r2SCAN meta-GGA predicts that CaCo5 (P6/mmm, No. 191) has a density of 6.60 g/cm³, an energy above competing phases of 81 meV/atom, a cohesive energy of 4.21 eV/atom and a states at Fermi level of 0.90 per eV per atom.
DFT (PBE) gives Li2BaGeSe4 (I-42m, No. 121) (non-spin-polarized) a volume of 26.3 Å³/atom.
r2SCAN meta-GGA gives KNbSiO5 (P-3m1) a formation energy of -2.84 eV/atom.
r2SCAN meta-GGA predicts that Sc2AsS (P4/mmm, No. 123) has a volume of 19.1 Å³/atom.
In experiments on Na2AgAs (C2221), the volume is 22.60 Å³/atom (diffraction). r²SCAN+rVV10 gives Na2AgAs (Cmcm) a volume of 22.3 Å³/atom.
DFT (PBE) predicts that Ti2OsIrCu (I4mm) has a formation energy of -0.54 eV/atom.
Experiment gives SrCuO2 (phase not stated) an optical gap of 1.8 eV. HSE06 hybrid DFT predicts that infinite-layer SrCuO2 (P4/mmm) has a band gap by HSE06 of 2.16 eV.
HSEsol predicts that NaAu3Te2 (P-3m1, No. 164) has a computed least direct gap of 1.51 eV, a density of 7.99 g/cm³ and an energy above competing phases of 74 meV/atom.
r2SCAN meta-GGA gives CaCdS2 (P4/mmm) a magnetic moment of 0.00 μB/atom.
Measurements on Li2Ca (P63/mmc) find a formation enthalpy of -8.099 kJ/mol, or -0.02798 eV/atom (solution calorimetry in liquid Al). r2SCAN meta-GGA predicts that Li2Ca (I4/mmm, No. 139) has a formation energy of 0.01 eV/atom.
r2SCAN meta-GGA predicts that ZrAl4C4 (R-3m, No. 166) has a shear modulus of 137 GPa and a Young's modulus of 331 GPa.
r²SCAN+U predicts that Cs2NiFeO4 (P-1, No. 2) has a formation energy of -1.32 eV/atom.
the Bethe-Salpeter equation (on r²SCAN's bands) gives barium fluorochloride (BaClF) (Pnma, No. 62) a binding energy of the lowest singlet exciton by the Bethe-Salpeter equation of 0.801 eV, a height of the first bright exciton above the lowest singlet of 340 meV, a separation of the lowest singlet from the first that isn't dark of 340 meV and a height of the lowest singlet exciton above the lowest triplet of 60.0 meV.
r2SCAN meta-GGA predicts that MgTi2Ag2 (I4/mmm, No. 139) has a shear modulus of 45 GPa and a Young's modulus of 118 GPa.
r2SCAN meta-GGA gives BaIn2 (P63/mmc) a bulk modulus of 34 GPa.
r²SCAN+rVV10 gives AgBi2AuS4 (C2/c, No. 15) a formation energy of -0.29 eV/atom.
r2SCAN meta-GGA gives BaPa2O6 (R32, No. 155) a density of 7.11 g/cm³, an energy above competing phases of 104 meV/atom and a cohesive energy of 7.19 eV/atom.
r2SCAN meta-GGA gives lead (Pb) (Fm-3m, No. 225) a magnetic moment of 0.00 μB/atom.
r²SCAN+U+rVV10 gives MnSbF8 (C2/m, No. 12) a volume of 12.3 Å³/atom.
r2SCAN meta-GGA predicts that Sr3EuN2Cl2 (Cm) has a magnetic moment of 0.88 μB/atom.
r²SCAN+rVV10 predicts that TiTa4C5 (C2/m) has a formation energy of -0.82 eV/atom.
r2SCAN meta-GGA gives Sc2Ni3BeSi4 (Ibam, No. 72) (non-spin-polarized) a volume of 13.4 Å³/atom.
r²SCAN+U gives VWCl6 (R-3, No. 148) a formation energy of -1.19 eV/atom.
r2SCAN meta-GGA predicts that Ir2SiB (Pnma, No. 62) has a magnetic moment of 0.00 μB/atom.